[PET-OMAD-S (machine-learned potential)] WMoSi4 (P-1): cell volume per atom = 13.3 Å^3/atom
[PBEsol] monoclinic Co1 Ir1 (C2/m, no. 12), (001) slab, slab thickness = 4.3 Å: E_vac − EF = 5.38 eV
[r2SCAN] Cu6TeS2Se3 (P3m1): density of states N(E) averaged over approximately EF ± 0.4 eV = 0.334 states/eV per atom
[PBEsol] orthorhombic Ge1 I3 Tl1 (Cmcm, no. 63), neutral point defect Ge_I (site 2 of 2), supercell size: 30 atoms: total spin magnetic moment of the cell = 1 μB, maximum local spin moment = 0.412 μB
[PBEsol] monoclinic ordered Sc₀.₆Ga₀.₄N (C2/m, no. 12), (100) slab, slab thickness = 9.0 Å: surface energy per unit area = 2.71 J/m2
[PET-MAD-S 1.6 (machine-learned potential)] In2Al5AsP6 (Cm): isotropic shear modulus μ (Hill approximation) = 40.41 GPa, Young's modulus E in the Hill approximation = 102.3 GPa, max. Γ phonon freq. (computed cell) = 437.2 1/cm, VRH Poisson's ratio = 0.265, estimated Vickers hardness (empirical correlation) = 6.102 GPa, longitudinal sound velocity vl (polycrystalline) = 6.156 km/s
[rSCAN] gallium(III) phosphide (GaP): calculated electronic band gap = 1.88 eV; vs observed: band gap 2.26 eV (300 K)
[r2SCAN] rhombohedral gallium trifluoride: unit cell dimension a = 4.936 Å, lattice parameter c = 13.10 Å; vs observed: a = 5, c = 12.97 Å (VF3 type)
[PBEsol] Al3Sn (I4/mmm), neutral Al vacancy (site 2 of 2), 32-atom cell (remark: doubtful): density of states N(E) averaged over approximately EF ± 0.4 eV = 0.486 states/eV per atom
[PBEsol] orthorhombic ordered W₀.₅Mo₀.₅Ge₀.₅Si₁.₅ (Amm2, no. 38), (010) slab, slab thickness = 4.6 Å: E_vac − EF = 4.45 eV
[PBE+U] trigonal Al2 Cu6 Ga1 In3 O12 (P3̄1m, no. 162) (remark: doubtful: it includes the strain energy of another functional's geometry): energy relative to the composition-weighted average of Cu₂InGaO₄ and Cu₂InAlO₄ in their P3̄m1 forms = -0.151 meV atom⁻¹
[r2SCAN] tetragonal ordered In₀.₅Al₀.₅N (I4̄2d, no. 122), (110) slab, slab thickness = 10.0 Å: VBM depth below vacuum = 5.50 eV
[HSE06@PBE] rhombohedral ordered In₀.₅Al₀.₅P₀.₅As₀.₅ (R3m, no. 160): calculated electronic band gap = 1.52 eV
[PBE] orthorhombic ordered AgNaCl₁.₅Br₀.₅ (Pmm2, no. 25), neutral point defect Na_Ag (next to 6 Cl), (001) biaxial strain ε = +2.4% (indexed on the ordered crystal's axes), 32 atoms per cell, elemental reference states: ΔEf = -2.78 eV
[revPBE+D3(BJ)] orthorhombic tridymite (silicon dioxide) (C222₁, no. 20): E_form = -2.52 eV per atom; vs observed: SiO2 (α quartz, P3121): formation enthalpy -911 kJ/mol (298.15 K)
[MACE-MPA-0 (machine-learned potential)] orthorhombic La1 Lu1 Te6 (Amm2, no. 38) (remark: doubtful: it includes the strain energy of another functional's geometry): E_form = -0.97 eV per atom
[r2SCAN+rVV10] Tl2VCS (P-6m2), (11-20) surface, 5.1 Å film: VBM depth below vacuum = 3.60 eV
[PBE+D3(BJ)] orthorhombic ordered W₀.₅Mo₀.₅Te₂ (Pmn2₁, no. 31), sheet, 1-layer-thick film: E_form = -0.05 eV per atom
[PBE] trigonal ordered Ta₁.₅Nb₁.₅VN₄ (P3m1, no. 156): density of states N(E) averaged over approximately EF ± 0.4 eV = 0.130 states/eV per atom
[rev-vdW-DF2] monoclinic Cl2 I2 Mn1 Ni1 (Cm, no. 8), sheet, 1-layer-thick film: cleaving energy = 0.24 J/m2
[PET-OMAD-S (machine-learned potential)] monoclinic ordered GaP₀.₅Sb₀.₅ (C2, no. 5): bulk modulus B0 = 61 GPa
[PBEsol] molybdenum(IV) sulfide (MoS₂), neutral point defect V_Mo in a sheet, 36-atom simulation cell, biaxially strained in-plane by +1.2%: vertical height h between the lowest and highest atoms = 3.132 Å, mean outward NN displacement Δr around the defect = 0.074 Å, largest host-atom relaxation distance = 0.083 Å
[MACE-MPA-0 (machine-learned potential)] orthorhombic Co3 W1 (Pmmm, no. 47): cell volume per atom = 11.9 Å^3/atom; vs observed: Co3 W1 (P63/mmc): volume 11.69 Å³/atom (diffraction)
[PET-OMAD-S (machine-learned potential)] tetragonal As1 Ga1 Pd5 (P4/mmm, no. 123), point defect Ge_Ga, 1 of 4 replaced: substitution energy = 0.60 eV